Ca$_{2}$CuO$_{3}$ (Immm) | r2SCAN+D4, Reuss's bound, as under hydrostatic pressure | bulk modulus B 122 GPa
Ta4AlC3 (P63/mmc) | revPBE (remark: the same as without the splitting, since it is a metal in revPBE) | ω$_{max}$(Γ) with LO-TO splitting 663 1/cm
ScCl3 (R-3) | DFT-PBE | formation energy from the elements -2.17 eV/atom [measured: formation enthalpy -220.7 kcal/mol (298 K, solution calorimetry)]
YPtSb (F$\bar{4}$3m), geometry: r2SCAN | CAM-B3LYP | computed bandgap 2.88 eV [measured: band gap 0.16 eV (high-temperature resistivity)]
rhombohedral CsGeCl3 (R3m) | r2SCAN0 | atomic volume 32.8 Å³/atom
CsBiGeS$_{4}$ (P2$_{1}$/c) | revTPSS | a 6.597 angstrom | unit-cell edge length b 6.893 angstrom | cell parameter along the c axis 19.411 angstrom | unit-cell angle β 112.05 °
HoMnO3 (P63cm) | DFT-PBEsol | a 6.026 angstrom | cell parameter along the c axis 11.381 angstrom [measured: a = 6.142, c = 11.42 Å (hexagonal)]
CsMnBr$_{3}$ (P6$_{3}$/mmc) | vdW-DF3-opt2 | computed bandgap 1.90 eV
InAs | SCAN | ω$_{TO}$(Γ) 210 1/cm [measured: zone-centre TO phonon 218 cm⁻¹ (300 K, Raman)]
bismuth zinc oxyborate (#32) | rVV10 | bulk modulus B 102 GPa
Heusler Co2FeGe (Fm-3m) | r2SCAN0 | formation energy from the elements -0.28 eV/atom [measured: formation enthalpy -46 kJ/mol (give or take 0.022, at 298 K, by direct synthesis calorimetry)]
Sc$_{5}$Sn$_{3}$ (P6$_{3}$/mcm) | BEEF-vdW | magnetic moment 0.00 μB/atom
Bi4GeTe7 (P-3m1) | r2SCAN, corrected for spin-orbit coupling | formation energy from the elements -0.15 eV/atom [measured: formation enthalpy -191 kJ/mol (quantitative DTA)]
CsSc(SeO$_{3}$)$_{2}$ (Pnma), geometry: r2SCAN | G0W0 from r2SCAN | computed bandgap 7.18 eV [measured: optical gap 5.2 eV (298 K, UV-vis diffuse reflectance)]
Nd$_{4}$InSbS$_{9}$ (P4$_{3}$2$_{1}$2), geometry: r2SCAN | r2SCANh (remark: 4f levels left out) | computed lowest direct bandgap 3.18 eV
Ba2SmInTe5 (Cmc21) | r2SCANh (remark: 4f levels left out) | computed bandgap 1.54 eV
Li2GeO3 (Cmc21) | RPBE | polycrystalline shear modulus G 40.7 GPa | aggregate Young's modulus 99.8 GPa | ν$_{iso}$ 0.227 | single-crystal elastic constant C11 119 GPa | single-crystal elastic constant C12 33.8 GPa | single-crystal elastic constant C13 35.0 GPa
Bi$_{4}$O$_{3}$(BO$_{3}$)$_{2}$ (P2$_{1}$/c) | HSE06+D3 (remark: of the electrons alone, at long wavelengths) | optical refractive index 2.19 | refractive index anisotropy (Δn) 0.0354
zincochromite (ZnCr$_{2}$O$_{4}$) | MS2 (remark: in its own antiferromagnetic order) | magnetic moment 0.00 μB/atom
beta-Na$_{2}$S$_{2}$ | HSEsol | computed lowest direct bandgap 2.33 eV
pyrochlore Y$_{2}$Ti$_{2}$O$_{7}$ | MS2 | atomic volume 11.7 Å³/atom [measured: volume 11.70 Å³/atom (293 K, diffraction)]
rutile TiO$_{2}$ (P4$_{2}$/mnm), geometry: r2SCAN | r2SCANh | computed lowest direct bandgap 3.07 eV [measured: smallest direct gap 3.2 eV (rutile)]
perovskite GdScO$_{3}$ | DFT-HSE06 | formation energy from the elements -3.64 eV/atom
pseudo-hollandite TlCr$_{5}$Se$_{8}$ | PBE0 | atomic volume 21.8 Å³/atom [measured: volume 20.76 Å³/atom (diffraction)]
orthorhombic ZnGeN$_{2}$ (Pna2$_{1}$) | AM05 | formation energy from the elements -0.24 eV/atom
bytízite (Cu$_{3}$SbSe$_{3}$) | PBE0 | a 8.050 angstrom | unit-cell edge length b 10.622 angstrom | cell parameter along the c axis 6.937 angstrom [measured: a = 7.981, b = 10.604, c = 6.834 Å (powder, X-ray diffraction, on the paper's own axes)]
P$_{2}$Se$_{5}$ (P2$_{1}$/c), based on the r²SCAN-rVV10 crystal structure | mBJ | computed lowest direct bandgap 1.56 eV
CsCl-type CsI (Pm$\bar{3}$m) | vdW-DF2 | longitudinal acoustic velocity (v$_{L}$) 2.28 km/s | transverse elastic wave velocity 1.29 km/s | T$_{Debye}$ 114 K [measured: longitudinal speed of sound 2.225 km/s (CsCl type, 286 K, Hill average from single-crystal constants, ultrasonic pulse), transverse speed of sound 1.276 km/s (CsCl type, 286 K, Hill average of single-crystal elastic constants, ultrasonic pulse), Debye temperature 115 K (from elastic constants)]
Li$_{2}$Pt$_{3}$B (P4$_{3}$32) | r2SCAN+rVV10, corrected for spin-orbit coupling | formation energy from the elements -0.54 eV/atom
orthorhombic Cr$_{7}$C$_{3}$ | optB86b-vdW | a 4.475 angstrom | unit-cell edge length b 6.881 angstrom | cell parameter along the c axis 12.006 angstrom [measured: a = 4.526, b = 7.01, c = 12.142 Å (diffraction, on the paper's own axes)]
AlB2-type TbB$_{2}$ | DFT-PBEsol | a 3.275 angstrom | cell parameter along the c axis 3.866 angstrom [measured: a = 3.29, c = 3.878 Å (AlB2 type)]
rock-salt YbS (Fm-3m) | vdW-DF3-opt2 | a 5.515 angstrom [measured: a = 5.691 Å]